Calculated properties

DFT (r2SCAN) gives SrNiRh (Imma) a volume of 17.8 Å³/atom.
DFT (r2SCAN) predicts that the rubidium chromium molybdenum oxide RbCrMo<sub>2</sub>O<sub>8</sub> (P-3m1, trigonal) has a volume of 17.2 Å³/atom.
DFT (r2SCAN) predicts that the barium rhodium arsenide BaRhAs (P2<sub>1</sub>3, cubic) has a volume of 24.9 Å³/atom.
DFT (r2SCAN) gives the copper manganese selenide Cu<sub>4</sub>MnSe<sub>4</sub> (P-43m, cubic) a volume of 19.4 Å³/atom.
DFT (r2SCAN) gives the copper scandium tungsten oxide CuScW<sub>2</sub>O<sub>8</sub> (P1, triclinic) a volume of 11.8 Å³/atom.
DFT (PBE) gives Rb2LuBr4Cl (P4/mmm) a volume of 40.6 Å³/atom.
r²SCAN+rVV10 predicts that FeTeBr<sub>7</sub> (P1, triclinic) has a volume of 32.7 Å³/atom. In the lab, it shows a volume of 33.42 Å³/atom (diffraction).
DFT (r2SCAN) gives MgBaAsH (Pmn2<sub>1</sub>, orthorhombic) a volume of 22.3 Å³/atom.